First-principles data

mBEEF predicts that Ba1 Ca3 Cl1 Sb1 Te2 (Immm, no. 71) has a hole effective mass (harmonic mean over directions) of 0.397 mₑ.
hybrid DFT (HSE06) predicts that Be4 Hg1 S5 (I-4m2, no. 119) has a calculated smallest valence-to-conduction band gap at the same k-point of 3.151 eV, a hole effective mass (harmonic mean over directions) of 0.648 mₑ, an arithmetic mean of the Voigt and Reuss shear moduli of 51.93 GPa, a VRH-averaged elastic modulus E of 130.5 GPa, an elastic stiffness c11 of 165.1 GPa and an elastic stiffness c12 of 31.51 GPa.
HSE06+BSE predicts that O3 Zn1 Zr1 (Pnma, no. 62) has a n at 589 nm including e–h interaction of 2.200.
DFT (PBEsol) predicts that NbSnS4 (P2/m) (remark: doubtful: it includes the strain energy of another functional's geometry) has a ΔH_mix relative to SnS2 (P-3m1) and NbS2 (P-3m1) of 78.73 meV per atom.
DFT (PBEsol) predicts that Na2CdTiO4 (I-4) has a static dielectric constant of 7.
DFT (r2SCAN) gives Sb4AlNAs4 (I-4) (+1% uniaxial strain along [110], other dimensions held) a DOS within ~0.2 eV of EF of 0.070 states/eV per atom, a strain energy per atom of 0.445 meV per atom and a uniaxial stress (tension positive) of 0.577 GPa.
DFT (r2SCAN) gives Ge1 Sn1 (R-3m, no. 166) a unit-cell parameter a of 4.334 Å, a unit-cell edge length c of 21.49 Å, a density of 5.452 g/cm3, a nearest-neighbor distance averaged over all atoms of 2.627 Å, a minimum first-shell distance around Sn of 2.650 Å and a d_max from Sn to its first coordination shell of 2.753 Å.
DFT (PBEsol) gives In2 Si1 Zr3 (P4/mmm, no. 123) a DOS within ~0.2 eV of EF of 0.595 states/eV per atom, an arithmetic mean of the Voigt and Reuss shear moduli of 29.21 GPa, a VRH-averaged elastic modulus E of 80.55 GPa, an elastic stiffness c11 of 180.7 GPa, an elastic stiffness c12 of 64.19 GPa and an elastic stiffness c13 of 84.24 GPa.
DFT (r2SCAN) predicts that BaLa (Cmmm) has a formation energy per atom of 0.2 eV/atom.
r²SCAN+SOC gives Cu1 Ti1 Zr1 (P4/nmm, no. 129) a formation energy per atom of -0.1 eV/atom.
hybrid DFT (HSE06) predicts that B5PAsSb3 (R3m) (+0.75% biaxial strain in the (10-10) plane) (remark: without LO-TO splitting) has a highest-frequency Γ mode without LO–TO splitting of 758 cm-1.
When CrPt3 (Pm-3m) is measured, the volume is 14.52 Å³/atom (diffraction). DFT (PBEsol) predicts that L12 CrPt3 (Pm-3m) has an average volume per atom of 14 Å3/atom.
optB88-vdW gives Ga1 Ge1 S1 (R-3m, no. 166) (remark: doubtful: it includes the strain energy of another functional's geometry) a formation energy per atom of -0.5 eV/atom.
MS-PBEl gives Ba2SnPbO6 (Fm-3m) (remark: doubtful: the cell and its end members may not have kept one structure) a ΔH_mix relative to BaSnO3 (Pm-3m) and BaPbO3 (Pm-3m) of 5.642 meV per atom.
DFT (r2SCAN) gives Au1 Co4 Lu1 (F-43m, no. 216) a spin polarization P close to the Fermi level of -67.79 % and a largest local magnetic moment (spin contribution) of 1.833 Bohr magnetons.
MACE-MPA-0 (machine-learned potential) predicts that Mn1 Se4 Zn3 (P-42m, no. 111) has a θD^el of 237.0 K.